[SevenNet-l3i5+D3(BJ) (machine-learned potential)] P2S5 (diphosphorus pentasulfide) [Fdd2]: mean atomic volume = 24.3 Å³ per atom
[GGA-PBE] CuAl3 [R-3m]: mean atomic volume = 15.2 Å³ per atom
[GGA-PBE] CdZnSe2 [P-4m2]: mean atomic volume = 26.6 Å³ per atom
[rev-vdW-DF2] HfSeTe [P63mc]: mean atomic volume = 27.7 Å³ per atom
[GGA-PBE] Sr2TiSnO6 [I4/m]: mean atomic volume = 12.9 Å³ per atom
[MACE-MPA-0 (machine-learned potential)] hP12-WB2 [P63/mmc]: mean atomic volume = 9.3 Å³ per atom; vs experiment: volume = 8.91 Å³/atom (diffraction)
[GGA-PBE] IrNiSi [F-43m]: mean atomic volume = 14.3 Å³ per atom
[GGA-PBEsol] Ga2AlNAs2 [Imm2]: mean atomic volume = 18.0 Å³ per atom